Crystal  Space group  Case  Functional  Remark  Result  experimental value
BAs  P63/mmc  +3% uniaxial strain along [11-20]  LDA  -  V/N 18.1 Å^3/atom  unstrained BAs (F-43m): volume = 13.63 Å³/atom (diffraction)
cubic AsTe  Fm3̄m, No. 225  -  PBEsol  doubtful  density of states N(E) averaged over approximately E_F ± 0.2 eV 0.535 states/eV per atom; average band velocity magnitude at E_F 14.83 10⁵ m/s  -
monoclinic CuNi₂Co  P2/m, No. 10  biaxial ε_∥ = -1.2%, (010) plane  PBEsol  -  lattice parameter a 4.245 angstrom; cell length b 2.464 angstrom; cell length c 4.265 angstrom; density ρ 9.539 g/cm^3; ⟨d_NN⟩ 2.423 angstrom; minimum first-shell distance around Ni 2.423 angstrom  -
trigonal MoVN₂  P3m1, No. 156  -  MACE-MPA-0 (machine-learned potential)  -  V/N 9.5 Å^3/atom  -
cubic gallium arsenide  -  -  GFN1-xTB (tight binding)  -  hardness (Vickers, empirical estimate) 4.497 GPa; v_L (polycrystal) 4.375 km s⁻¹; speed of sound (shear waves, polycrystal) 2.443 km s⁻¹; Debye characteristic temperature from elastic data 280.5 K  Knoop hardness = 7.5 GPa, longitudinal speed of sound = 5150 m/s, or 5.15 km/s, transverse speed of sound = 3.35 km/s (single crystal, 300 K, piezoelectrically active shear mode), Debye temperature = 344 K (cubic)
rhombohedral Mn₂Ti₅C₃  R3̄m, No. 166  -  PBE  -  largest atomic spin magnetic moment 3.200 Bohr magnetons  -
rhombohedral InNaS₂  R3̄m, No. 166  -  GW (G₀W₀@PBE)  -  calculated energy gap 2.84 eV  band gap = 2.3 eV
tetragonal InTlCu₂Se₄  I4̄, No. 82  [001] axis strained uniaxially by +2.4%  PBE  -  lattice parameter a 5.856 angstrom; cell length c 12.22 angstrom; density ρ 6.042 g/cm^3; ⟨d_NN⟩ 2.514 angstrom; minimum first-shell distance around Cu 2.449 angstrom; first-shell Cu bond distance (max.) 2.454 angstrom  -
monoclinic ordered Ge₀.₅Si₀.₅SSe  C2, No. 5  C2 chemical order, 67% hetero-pairs  PET-OMAD-S (machine-learned potential)  -  V/N 24.3 Å^3/atom  -
rhombohedral ordered K₀.₅Li₀.₅O₄I  R3̄m, No. 166  under 2.5 GPa  PBEsol  doubtful  hole effective mass m_h* harmonically averaged over directions 2.404 m_0  -
orthorhombic Pb₃Mg₂S₄Se  Imm2, No. 44  -  r2SCAN+rVV10  doubtful: it includes the strain energy of another functional's geometry  formation energy from the elements -1.02 eV/atom  -
monoclinic ordered Hf₀.₂₅Zr₀.₂₅Ti₀.₅GeSi  C2, No. 5  [100] axis strained uniaxially by +2.4%  PBEsol  -  V/N 16.0 Å^3/atom  -